PET-OMat-S (machine-learned potential) predicts that O3PbV in P4mm, tetragonal (+1.6% equibiaxial strain in (110), other strain components zero) has an energy difference ΔE with respect to the unstrained lattice of 3.217 meV per atom and a mean in-plane stress σ∥ (positive = tensile) of 2.098 GPa.
GGA-PBE gives Fe2HfO6Sr in R32, rhombohedral (remark: doubtful: it includes the strain energy of another functional's geometry) a heat of formation of -2.10 eV per atom.
DFT-LDA predicts that Se2Ti in P-3m1, trigonal (keeping the SnSe2 lattice) has a compression modulus of 13 GPa.
HSE predicts that Y3ScSi6N8O6 in Cm has a calculated direct gap Eg,dir of 4.518 eV.
HSE06@PBE predicts that Cd2HgS2Se in P3m1 (-0.8% biaxial strain in the (0001) plane) has a calculated bandgap energy of 0.92 eV.
r²SCAN predicts that rutile-type F2Ni (-1.6% (001) biaxial strain) has a unit-cell edge length a of 4.570 angstrom, a c-axis lattice parameter of 3.106 angstrom, a D_calc of 4.950 g/cm³, a mean nearest-neighbor separation of 1.964 angstrom, a shortest Ni–neighbor distance in the first coordination shell of 1.964 angstrom and a maximum first-shell Ni–neighbour separation r_max of 2.004 angstrom. Experimentally, unstrained F2Ni (P42/mnm) has a density of 4.7 g/cm³ (298 K). Experimentally, unstrained F2Ni (tetragonal, P42/mnm) has a = 4.651, c = 3.084 Å.
GFN1-xTB (tight binding) gives 2H-SSeW in P63mc, hexagonal a volume per atom of 17.8 Å³ per atom.
PET-OMAD-S (machine-learned potential) predicts that Ta5WN6 in Cm (remark: without LO-TO splitting) has a highest optical phonon frequency at Γ of 711 cm-1.
GLLB-SC predicts that Al3B5N8 in Pmm2, orthorhombic (pressure: 2 GPa) (remark: doubtful) has a directionally averaged hole effective mass (harmonic mean) of 1.090 m₀.
WC gives Ti4Ga3Al in Pmmm a calculated bandgap energy of 0.00 eV.
r²SCAN gives HgBr in I4/mmm (-1.6% uniaxial strain along [100]) a calculated direct gap Eg,dir of 2.868 eV.
r²SCAN gives BaO6SnZr2 in Pmm2, orthorhombic a Voigt–Reuss–Hill shear modulus of 64.14 GPa, an E_Hill of 165.7 GPa, a ν_VRH of 0.292, an aggregate compressional wave velocity VP of 6.022 km/s and a shear sound speed (polycrystalline) of 3.267 km/s.
r²SCAN gives Co2Si2Zr in I4/mmm, tetragonal (shear strain of +2.25% between the [100] and [001] directions) a density of states within about 0.2 eV of the Fermi energy of 0.426 states/eV per atom.
LAK predicts that CdGeS2 in I4/mcm, tetragonal has a density of states within about 0.4 eV of the Fermi energy of 0.249 states/eV per atom.
rSCAN gives FePtSr in Imma, orthorhombic a calculated bandgap energy of 0.00 eV.
DFT-LDA gives NiFe in Pm-3m (at 2.5 GPa) a volume per atom of 10.5 Å³ per atom. As measured, NiFe (P4/mmm) at ambient pressure has a volume of 11.49 Å³/atom (diffraction).
PET-OMat-S (machine-learned potential) gives NTa in P-6m2, hexagonal (keeping the VN lattice) a Voigt–Reuss–Hill shear modulus of 400.6 GPa, an E_Hill of 1041 GPa, a second-order elastic constant C11 of 1242 GPa, a second-order elastic constant C12 of 594.5 GPa, a second-order elastic constant C13 of 625.5 GPa and a second-order elastic constant C33 of 1672 GPa. Experiment gives unstrained NTa (hexagonal) a Young's modulus of 590 GPa.
DFT-LDA predicts that ordered Mg0.75Zn0.25O in P4/mmm, tetragonal has a volume per atom of 9.2 Å³ per atom.
PBE+D3(BJ) predicts that In8S3Se3Te2 in Pm, monoclinic (+1% (001) biaxial strain) has a maximum first-shell S–neighbour separation r_max of 2.582 angstrom and a perpendicular strain ε⊥ along the (001) normal of -0.805 %.
r²SCAN gives Hf3N7Zr4 in C2/m, monoclinic (+2% (001) biaxial strain) a volume per atom of 12.1 Å³ per atom.
r²SCAN predicts that ScB2N3 in P3m1 (remark: doubtful: the average over energy may be far from the value at the Fermi level itself, and can even change the other way) has a density of states within about 0.4 eV of the Fermi energy of 0.403 states/eV per atom.
r²SCAN predicts that greenockite (CdS) has a lowest zone-center optical phonon frequency (negative if imaginary) of 42.32 cm-1.
DFT-LDA predicts that beta-Si3N4 in P63/m (started as P63) has a total-energy difference E − E_I-43d of -77.42 meV per atom.
revPBE gives Al4Ba in I4/mmm, tetragonal (remark: without LO-TO splitting) a highest optical phonon frequency at Γ of 327 cm-1.